DFT results

Formula & Space group & System & Functional & Remark & Phonon-limited resistivity at 300 K [μΩ cm] & observed \\
\hline
C2NbTi & P4/mmm, no. 123 & - & DFT-PBEsol & - & 16.0 & - \\
AgIrMoW & Pmm2, no. 25 & - & DFT-PBEsol & - & 27.7 & - \\
rock-salt CTi & Fm-3m, no. 225 & [111] axis strained uniaxially by -1.5% & DFT (r2SCAN) & - & 11.6 & unstrained CTi (NaCl type, Fm-3m): resistivity 50 μΩ cm \\
fluorite-type NiSi2 & - & at 4 gigapascals & DFT-PBEsol & - & 11.0 & NiSi2 (Fm-3m) at ambient pressure: resistivity 50 μΩ cm (approximate value, silicide formed at 750 C) \\
Ag2Au & R-3m, no. 166 & - & DFT-PBEsol & - & 2.4 & - \\
anti-CdI2-type CTa2 & - & at 3 gigapascals & DFT-PBEsol & - & 14.2 & CTa2 (P-3m1) at ambient pressure: resistivity 49 μΩ cm (293 K) \\
B2 CuPd & Pm-3m, no. 221 & [110] axis strained uniaxially by -1% & DFT-PBEsol & - & 4.4 & unstrained CuPd (Pm-3m): resistivity 5.48 μΩ cm (polycrystal, 295 K, resistometry) \\
RhRu3 & P-6m2, no. 187 & - & DFT-PBEsol & - & 8.3 & - \\
ZrTaSi & Ima2 & - & DFT (r2SCAN) & - & 27.0 & - \\
TiIrAl2 & I-4m2 & - & DFT-PBEsol & - & 43.5 & - \\
Mo & Im-3m & +3% shear strain between [110] and [001] & DFT-PBEsol & - & 5.3 & unstrained Mo (Im-3m): resistivity 5.3 μΩ cm (295 K, bulk pure metal) \\
TiAl3 & I4/mmm & on the lattice of VAl3 & DFT-PBEsol & - & 8.4 & TiAl3 (I4/mmm): resistivity 20 μΩ cm (film, approximate value) \\
β-CoGa & - & - & DFT (r2SCAN) & - & 6.6 & - \\
Ta2NbCN2 & P-6m2 & - & DFT (r2SCAN) & - & 23.7 & - \\
InTe & Fm-3m, no. 225 & -3% biaxial strain parallel to (111), zero out-of-plane strain & DFT-PBEsol & - & 13.0 & - \\
CsCl-type MgY & - & - & DFT-PBEsol & - & 47.3 & - \\
Ta & Im-3m, no. 229 & +1.5% biaxial strain parallel to (001) & DFT-PBEsol & doubtful & 13.4 & unstrained Ta (bcc, Im-3m): resistivity 12.4 μΩ cm (291 K) \\
rock-salt SSc & - & at 4 gigapascals & DFT (r2SCAN) & - & 27.8 & SSc (Fm-3m) at ambient pressure: resistivity 20 μΩ cm (300 K) \\
fcc Ca & Fm-3m, no. 225 & at 2 gigapascals & DFT-PBEsol & doubtful & 16.6 & Ca (fcc, Fm-3m) at ambient pressure: resistivity 3.6 μΩ cm (295 K) \\
Al & - & at 12 gigapascals & DFT-PBEsol & - & 1.6 & Al (fcc, Fm-3m) at ambient pressure: resistivity 2.7 μΩ cm (bulk) \\
B1 LaS & - & +2% biaxial strain parallel to (001), zero out-of-plane strain & DFT (r2SCAN) & - & 22.2 & unstrained LaS (NaCl type, Fm-3m): resistivity 30 μΩ cm \\
AlCWZr & P-6m2, no. 187 & - & DFT-PBEsol & - & 66.7 & - \\
shandite Ni3S2Sn2 & - & at 2.5 gigapascals & DFT-PBEsol & - & 36.8 & Ni3S2Sn2 (R-3m) at ambient pressure: resistivity 40 μΩ cm (polycrystal, 98% dense, 300 K, Linseis LSR3-800) \\
Au2Na & P6/mmm, no. 191 & - & DFT-PBEsol & - & 3.7 & - \\
AgAu3 & P-3m1 & - & DFT (r2SCAN) & - & 3.3 & - \\
hexagonal close-packed Y & - & +0.75% biaxial strain parallel to (11-20) & DFT (r2SCAN) & - & 63.1 & unstrained Y (P63/mmc): resistivity 58.5 μΩ cm (295 K, residual resistivity subtracted) \\
Ir & - & at 7.5 gigapascals & DFT (r2SCAN) & - & 4.2 & Ir (Fm-3m) at ambient pressure: resistivity 5.3 μΩ cm (293 K) \\
Mo2PSi & P-6m2, no. 187 & - & DFT-PBEsol & - & 16.9 & - \\
AsNbSi & P4/nmm, no. 129 & at 6 gigapascals & DFT-PBEsol & - & 31.1 & AsNbSi (P4/nmm) at ambient pressure: resistivity 410 μΩ cm (300 K) \\
AgTi2 & I4/mmm, no. 139 & +3% biaxial strain parallel to (001) & DFT-PBEsol & - & 20.0 & - \\
TiAl3-type InPd3 & I4/mmm & - & DFT-PBEsol & - & 4.6 & - \\
AlCV2 MAX phase & - & at 12 gigapascals & DFT (r2SCAN) & - & 14.1 & AlCV2 (211 MAX phase, P63/mmc) at ambient pressure: resistivity 25 μΩ cm (300 K) \\